First-principles data

Li$_2$AgAl (F$\bar{4}$3m) by optB88-vdW (remark: without LO-TO splitting) → maximum zone-center phonon frequency (no LO-TO splitting) 386 1/cm
ScYGaN$_3$ (P3m1) by PET-OMAD-S (machine-learned potential) (remark: without LO-TO splitting) → maximum zone-center phonon frequency (no LO-TO splitting) 627 1/cm
rock-salt NaCl (Fm-3m) by GGA-PBEsol (remark: doubtful; without LO-TO splitting) → maximum zone-center phonon frequency (no LO-TO splitting) 174 1/cm [measured: NaCl (Fm-3m): highest zone-centre phonon 164 cm⁻¹ (film, far-infrared transmission)]
TaVN$_2$ (P$\bar{6}$m2) by GGA-PBEsol (remark: without LO-TO splitting) → maximum zone-center phonon frequency (no LO-TO splitting) 652 1/cm